Within optB88-vdW, fluorite-type nickel disilicide is found to have a density of states within about 0.2 eV of the Fermi level of 0.288 states/eV per atom and a mean Fermi velocity of 6.976 10⁵ m/s.
Within AM05, TaWMo2P4 (Amm2) is found to have a density of states within about 0.2 eV of the Fermi level of 0.381 states/eV per atom.
PtHgIn (P3m1) was studied in DFT (PBEsol), where its density of states within about 0.2 eV of the Fermi level equals 0.388 states/eV per atom.
Within DFT (r2SCAN), TaMoN2Br2 (P-6m2) is found to have a density of states within about 0.2 eV of the Fermi level of 0.710 states/eV per atom.
Within DFT (r2SCAN), TaW4Mo3 (Cmmm) (+1% uniaxial strain parallel to [010]) is found to have a density of states within about 0.2 eV of the Fermi level of 0.419 states/eV per atom, an energy relative to the unstrained cell of 1.682 meV/atom and a uniaxial stress, positive in tension of 3.519 GPa.
CaCu5-type LaCo5 (under biaxial strain of -1% in the (0001) plane) was studied in DFT (LDA), where its density of states within about 0.2 eV of the Fermi level equals 1.727 states/eV per atom, its spin polarisation near the Fermi level equals -76.13 % and its largest spin moment on one atom equals 1.428 μB. Experiment gives unstrained LaCo5 (P6/mmm) an ordered moment of 1.6 μB (for Co, 293 K, time-of-flight neutron powder diffraction).
Within rSCAN, TaMoSe3Te (P3m1) is found to have a density of states within about 0.2 eV of the Fermi level of 0.443 states/eV per atom.
Within DFT (PBEsol), NiZnInSb (P3m1) (under biaxial strain of +1% in the (0001) plane) is found to have a density of states within about 0.2 eV of the Fermi level of 0.399 states/eV per atom, a mean Fermi velocity of 7.600 10⁵ m/s, an energy relative to the unstrained cell of 2.138 meV/atom and a mean in-plane stress, positive in tension of 1.639 GPa.
Within DFT (r2SCAN), RhSi (rhodium monosilicide) (P2_1/c) is found to have a density of states within about 0.2 eV of the Fermi level of 0.086 states/eV per atom.
YVO2Se2 (P-4m2) was studied in SCAN, where its density of states within about 0.2 eV of the Fermi level equals 0.799 states/eV per atom.
GeSiCSn (Pmm2) (at 16 gigapascals) was studied in DFT (PBEsol), where its density of states within about 0.2 eV of the Fermi level equals 0.225 states/eV per atom and its mean Fermi velocity equals 9.032 10⁵ m/s.
Within PW91, ε-elemental iron (remark: doubtful) is found to have a density of states within about 0.2 eV of the Fermi level of 1.285 states/eV per atom and a mean Fermi velocity of 3.561 10⁵ m/s.
Within DFT (PBEsol), Ni6SbTe2 (I4mm) (under biaxial strain of -1% in the (110) plane) is found to have a density of states within about 0.2 eV of the Fermi level of 0.672 states/eV per atom.
HfZrTi2NbN5 (Imm2) (+1% uniaxial strain along [010]) was studied in DFT (PBEsol), where its density of states within about 0.2 eV of the Fermi level equals 0.401 states/eV per atom, its energy relative to the unstrained cell equals 1.792 meV/atom and its uniaxial stress, positive in tension equals 5.736 GPa.
Ge3C (P3m1) ([1-100], [0001] shear strain component = +4.5%) was studied in r²SCAN+D3(BJ), where its density of states within about 0.2 eV of the Fermi level equals 0.143 states/eV per atom.
Within DFT (r2SCAN), SrZrZn4Sb4 (P2/m) is found to have a density of states within about 0.2 eV of the Fermi level of 0.423 states/eV per atom.
Within DFT (r2SCAN), ZrNbSi2 (Pmmm) is found to have a density of states within about 0.2 eV of the Fermi level of 0.532 states/eV per atom and a mean Fermi velocity of 5.526 10⁵ m/s.
A sheet of FeCl2 was studied in r²SCAN+rVV10, where its density of states within about 0.2 eV of the Fermi level equals 0.711 states/eV per atom, its spin polarisation near the Fermi level equals -100 % and its largest spin moment on one atom equals 3.567 μB.
lonsdaleite-type elemental tin (under biaxial strain of -3% in the (11-20) plane) was studied in DFT (PBEsol), where its density of states within about 0.2 eV of the Fermi level equals 0.078 states/eV per atom, its energy relative to the unstrained cell equals 16.89 meV/atom and its mean in-plane stress, positive in tension equals -2.587 GPa.
Within r²SCAN+D3(BJ), CdSn2CuO4 (Pmm2) (at 6 gigapascals) is found to have a density of states within about 0.2 eV of the Fermi level of 0.413 states/eV per atom.
MgHgF3 (Pm-3m) was studied in DFT (LDA), where its density of states within about 0.2 eV of the Fermi level equals 0.428 states/eV per atom.
Within DFT (PBEsol), MgAl2CGe (P3m1) is found to have a density of states within about 0.2 eV of the Fermi level of 0.208 states/eV per atom.
Within DFT (PBEsol), Hf2Ta3C5 (R-3m) (+1% biaxial strain in the (0001) plane) is found to have a density of states within about 0.2 eV of the Fermi level of 0.278 states/eV per atom, an energy relative to the unstrained cell of 4.334 meV/atom and a mean in-plane stress, positive in tension of 6.026 GPa.
Si4C3Ge (Pmm2) (at 8 GPa) was studied in MS2, where its density of states within about 0.2 eV of the Fermi level equals 0.127 states/eV per atom.